Formula & Symmetry & Theory & Remark & E_f [eV per atom] & experiment \\
\hline
AuCu3-type lanthanum tristannide & - & DFT (PBE) & - & -0.58 & formation enthalpy -243 kJ/mol, or -0.629 eV per atom (give or take 0.021, by direct calorimetry) \\
Pt3Cd3Pb2 & Pmm2 & DFT (PBEsol) & - & -0.05 & - \\
ZrGeO4 (zirconium germanate) & P4/nbm, tetragonal & DFT-LDA & doubtful: it includes the strain energy of another functional's geometry & -2.92 & - \\
HfSi2N4 & P21/m & optB88-vdW & - & -1.31 & - \\
ordered CuMnAs0.5Sb0.5 & P4mm, tetragonal & DFT (PBE) & not the ground state & -0.03 & - \\
TaW3S4Se4 & P3m1 & PBE+D3(BJ) & - & -0.81 & - \\
BiSb3Te6 & R3m, rhombohedral & PBE+D3(BJ) & - & -0.15 & - \\
Nb2S5 & C2/m, monoclinic & DFT (PBE) & - & -0.66 & - \\
InGa2P2Bi & P3m1, trigonal & PET-OMAD-S (machine-learned potential) & - & -0.13 & - \\
Tl2MnGeTe4 & I-42m, tetragonal & DFT (PBEsol) & - & -0.13 & - \\
ordered K0.75Rb0.25NaTe & P-43m, cubic & DFT (PBE) & doubtful: it includes the strain energy of another functional's geometry & -0.92 & - \\
Na2CaSiO4 & I-42m & SevenNet-0 (machine-learned potential) & - & -2.45 & - \\